DFT results

1. cubic Cs2SiF6 in Fm-3m, +2% uniaxial strain along [111], other dimensions held: DFT (LDA) energy relative to the unstrained cell 0.953 meV/atom, uniaxial stress, positive in tension 0.769 GPa
2. WMoS4, sheet, +0.5% biaxial strain in its plane: Stillinger-Weber (force field) energy relative to the unstrained cell 0.650 meV/atom, mean in-plane stress, positive in tension 0.720 N/m
3. tetragonal PbTiO2Te in P4mm: WC mean electron mass 0.58 electron masses
4. orthorhombic Gd2Cu2Ga in Cmce: PBE+U volume 20.6 Å³ per atom
5. MoCrB8 in C2/m, +0.8% uniaxial strain along [010]: DFT-PBEsol lattice constant a 7.419 Å, lattice constant b 2.912 Å, lattice constant c 7.395 Å, density 4.928 g/cm³, mean distance to the nearest neighbour 1.826 Å, shortest distance from B to its first shell of neighbours 1.741 Å
6. tetragonal SnS2 in I4/m, -1.5% uniaxial strain along [001]: DFT (LDA) mean electron mass 0.17 electron masses
7. tetragonal NiCuAl2 in P4/mmm, +3.6% biaxial strain in the (001) plane: MACE-MPA-0 (machine-learned potential) volume 12.7 Å³ per atom
8. monoclinic BaB2S4 in Cc, +2.4% biaxial strain in the (100) plane: DFT-PBEsol calculated smallest direct gap 2.639 eV
9. monoclinic Ge2SiN4 in P21/m, +3% uniaxial strain along [001]: DFT-PBE longest distance from Ge to its first shell of neighbours 1.889 Å, mean transverse strain -0.822 %
10. orthorhombic Ga2B2N3P in Amm2: HSE06@PBE calculated smallest direct gap 1.578 eV
11. Ti5Al2C3 MAX phase, +1% biaxial strain in the (10-10) plane, other dimensions held: DFT-PBEsol density of states within about 0.2 eV of the Fermi level 0.336 states/eV per atom, energy relative to the unstrained cell 3.045 meV/atom, mean in-plane stress, positive in tension 3.717 GPa
12. trigonal GaAl5N6 in P31m, +2% biaxial strain in the (11-20) plane, other dimensions held: mBJ calculated smallest direct gap 4.438 eV
13. hexagonal TiMoS4 in P-6m2: r²SCAN+D3(BJ) lattice constant a 3.243 Å, lattice constant c 12.14 Å, density 4.085 g/cm³, mean distance to the nearest neighbour 2.413 Å, shortest distance from Mo to its first shell of neighbours 2.417 Å, longest distance from Mo to its first shell of neighbours 2.417 Å
14. monoclinic ordered Ga1.5Al1.5PN2 in Cm: PET-OMat-S (machine-learned potential) (remark: without LO-TO splitting) top optical phonon 628 cm⁻¹
15. hexagonal Hf6CoBi2 in P-62m, +3% biaxial strain in the (0001) plane: LDA (VWN) density of states within about 0.2 eV of the Fermi level 0.697 states/eV per atom
16. cubic perovskite PbZrO3: CHGNet 0.3.0 (machine-learned potential) volume 14.9 Å³ per atom [measured: PbZrO3 (Pbam): volume = 14.27 Å³/atom (100 K, diffraction)]
17. PtIr2NiSi4 in Pm: DFT (LDA) density of states within about 0.2 eV of the Fermi level 0.205 states/eV per atom
18. orthorhombic HfO2 in Pca21: DFT-PBEsol static permittivity 21.4 [measured: HfO2 (orthorhombic ferroelectric, Pca21): static permittivity = 30 (approximate value, polycrystalline film)]
19. orthorhombic TiNiSi, -2% biaxial strain in the (001) plane: CHGNet 0.3.0 (machine-learned potential) volume 13.1 Å³ per atom [measured: unstrained TiNiSi (Pnma): volume = 13.19 Å³/atom (diffraction)]
20. AgF2, free-standing 2D crystal: DFT-PBEsol work function 6.94 eV
21. cubic MgTe in Fm-3m, +1% uniaxial strain along [111]: r²SCAN+D3(BJ)+SOC energy relative to the unstrained cell 0.685 meV/atom, uniaxial stress, positive in tension 0.854 GPa
22. rhombohedral Zn2HfSnO6 in R3, -0.8% biaxial strain in the (10-10) plane: MACE-MPA-0 (machine-learned potential) volume 11.8 Å³ per atom
23. CrOI, free-standing 2D crystal: DFT-PBEsol (remark: not the ground state) lowest optical phonon at the zone centre (negative if imaginary) 37.63 cm⁻¹
24. VSnS4, sheet, +1.5% biaxial strain in its plane: DFT-PBEsol mean distance to the nearest neighbour 2.404 Å, height between the outermost atoms 2.816 Å, shortest distance from S to its first shell of neighbours 2.361 Å, longest distance from S to its first shell of neighbours 2.602 Å